Calculated properties

crystal  symmetry  case  functional  remark  result  experiment
β-SnSe  -  -  r2SCAN+rVV10  -  a 4.247 angstrom; unit-cell parameter b 11.79 angstrom; unit cell dimension c 4.227 angstrom; crystal density 6.202 g/cm³; ⟨d$_{NN}$⟩ 2.703 angstrom; minimum pair distance r$_{min}$ around Sn sites 2.703 angstrom  SnSe (orthorhombic, Pnma): density 6.179 g/cm³ (300 K)
Sn$_3$As$_4$  P6$_3$/m, #176  -  DFT (PBEsol)  -  volume 32 Å3/atom  -
stannite-type SnMnCu$_2$S$_4$  -  -  r2SCAN meta-GGA  -  DOS within ~0.2 eV of E$_F$ 0.057 states/eV per atom; electron spin polarization in an energy window around E$_F$ 35.85 %; highest spin magnetic moment among all atomic sites 4.021 μ_B  ordered moment 4.28 μB (single crystal, for Mn, 2 K, single-crystal neutron diffraction)
Hg$_6$SSe$_5$  P3m1, #156  -  r2SCAN meta-GGA  -  volume 29 Å3/atom  -
Al$_5$Y$_2$BN$_8$  P3m1, #156  -  SevenNet-0 (machine-learned potential)  without LO-TO splitting  highest phonon wavenumber at q = 0 (without LO–TO splitting) 1128 1/cm  -
NiMn$_3$N  P$\bar{4}$m2, #115  (001) plane strained biaxially by +2.4%  SevenNet-l3i5 (machine-learned potential)  doubtful  strain energy E$_s$ 7.988 meV per atom; mean in-plane normal stress in the tension-positive convention 5.461 GPa  -
In$_2$NP  P3m1, #156  -  DFT (PBE)  -  crystal density 5.453 g/cm³; ⟨d$_{NN}$⟩ 2.292 angstrom; a 3.872 angstrom; unit cell dimension c 6.441 angstrom; average distance from the In site to its first coordination shell 2.341 angstrom  -
W$_3$Ge$_2$Si$_4$  Cm, #8  -  r2SCAN meta-GGA  -  formation energy per atom -0.1 eV atom⁻¹  -